DFT results

Cs2KInF6 [Fm-3m], on the lattice of Cs2KNiF6 / PET-OMat-S (machine-learned potential) / G_H 20.04 GPa / VRH Young's modulus 53.25 GPa / stiffness matrix element C11 101.3 GPa / stiffness matrix element C12 27.08 GPa / stiffness matrix element C44 12.93 GPa / Poisson's ratio from the Hill-averaged bulk and shear moduli 0.329
calcium tin oxide [R-3] / MACE-MPA-0 (machine-learned potential) / G_H 55.50 GPa / VRH Young's modulus 144.6 GPa / stiffness matrix element C11 229.8 GPa / stiffness matrix element C12 112.0 GPa / stiffness matrix element C13 68.51 GPa / stiffness matrix element C33 168.5 GPa [experimental value: CaSnO3 (Pnma): shear modulus 88 GPa (powder, ultrasonic interferometry)]
Ba3EuTi4O10 [I4/mmm] / MACE-MPA-0 (machine-learned potential) / G_H 58.17 GPa / VRH Young's modulus 149.4 GPa / stiffness matrix element C11 259.7 GPa / stiffness matrix element C12 75.56 GPa / stiffness matrix element C13 72.24 GPa / stiffness matrix element C33 134.2 GPa
CrPtGa [P3m1] / r²SCAN (remark: doubtful: the cell is unstable against strain in DFT) / G_H 33.41 GPa / VRH Young's modulus 93.30 GPa / stiffness matrix element C11 223.3 GPa / stiffness matrix element C12 161.8 GPa / stiffness matrix element C13 82.40 GPa / stiffness matrix element C33 253.3 GPa
Gd2PtAl4Si2 [I4/mmm] / PET-OMat-S (machine-learned potential) / G_H 55.96 GPa / VRH Young's modulus 139.9 GPa / stiffness matrix element C11 164.9 GPa / stiffness matrix element C12 53.75 GPa / stiffness matrix element C13 53.58 GPa / stiffness matrix element C33 189.6 GPa
MgAl2Se4 [Aem2] / MACE-MPA-0 (machine-learned potential) / G_H 20.47 GPa / VRH Young's modulus 51.66 GPa / largest normal-mode wavenumber at the simulation cell's Brillouin-zone center 381.3 1/cm / energy relative to the I-4 ordering 20.55 meV atom⁻¹ / Poisson's ratio from the Hill-averaged bulk and shear moduli 0.262 / v_L (polycrystal) 4.210 km s⁻¹
V2GaO6 [C2/m] / SevenNet-l3i5 (machine-learned potential) / G_H 47.21 GPa / VRH Young's modulus 125.5 GPa / Poisson's ratio from the Hill-averaged bulk and shear moduli 0.329 / v_L (polycrystal) 6.428 km s⁻¹ / transverse sound velocity v_t of the polycrystalline aggregate 3.244 km s⁻¹ / Debye temperature (elastic) 486.8 K
TiRh3B [Pm-3m] / PBEsol / G_H 107.6 GPa / VRH Young's modulus 281.1 GPa / stiffness matrix element C11 457.3 GPa / stiffness matrix element C12 133.9 GPa / stiffness matrix element C44 81.46 GPa / Poisson's ratio from the Hill-averaged bulk and shear moduli 0.306
LiAlSnSe4 [I-4] / PET-MAD-S 1.6 (machine-learned potential) / G_H 15.30 GPa / VRH Young's modulus 38.28 GPa / stiffness matrix element C11 38.17 GPa / stiffness matrix element C12 11.04 GPa / stiffness matrix element C13 24.43 GPa / stiffness matrix element C33 43.38 GPa
Ir7Hg [Fm-3m], on the lattice of Ir7In / SG4 / G_H 172.1 GPa / VRH Young's modulus 444.5 GPa / stiffness matrix element C11 521.7 GPa / stiffness matrix element C12 271.6 GPa / stiffness matrix element C44 213.2 GPa / Poisson's ratio from the Hill-averaged bulk and shear moduli 0.291
Pb4SSe2Te [P4/mmm] / LDA / G_H 30.79 GPa / VRH Young's modulus 78.57 GPa / stiffness matrix element C11 99.54 GPa / stiffness matrix element C12 66.00 GPa / stiffness matrix element C13 11.52 GPa / stiffness matrix element C33 149.1 GPa
Al4B2As5Sb [P3m1], on the lattice of Ga4B2As5Sb / r²SCAN / G_H 45.60 GPa / VRH Young's modulus 115.5 GPa / stiffness matrix element C11 137.2 GPa / stiffness matrix element C12 50.44 GPa / stiffness matrix element C13 43.83 GPa / stiffness matrix element C33 197.6 GPa